DFT results

With HISS+SOC, we obtain for MgHgSnPbP4 (I-4) a mean electron mass of 0.10 m_e. With PET-OMat-S (machine-learned potential), we obtain for In₂Al₂As₃Sb (#160) (uniaxial strain ∥ [11̄00]: +3%) (remark: without LO-TO splitting) a top optical phonon of 339 cm-1. With HSE06, we obtain for Ti8Mo2NiPt (I4/mmm) (+1.5% biaxial strain in the (100) plane, other dimensions held) a calculated band gap of 0.0 eV. With PBEsol, we obtain for vacancy-ordered double perovskite Rb₂WCl₆ (#225) a volume of 27 Å³/atom. Measurements on it find a volume of 27.42 Å³/atom (293 K, diffraction). Calculations on lithium indate (LiInO₂) (#166) with PBEsol+D3 yield an energy of formation of -1.9 eV/atom. With PBEsol, we obtain for CuAlSn2O6 (R3) (at 16 GPa) a density of states within about 0.2 eV of the Fermi level of 0.625 states/eV per atom. With TPSSh, we obtain for AgMgRhH₆ (#216) (using the NaMgRhH₆ cell parameters) a calculated band gap of 2.9 eV. With r²SCAN+rVV10, we obtain for CdFeSn (P4/nmm) a volume of 20 Å³/atom.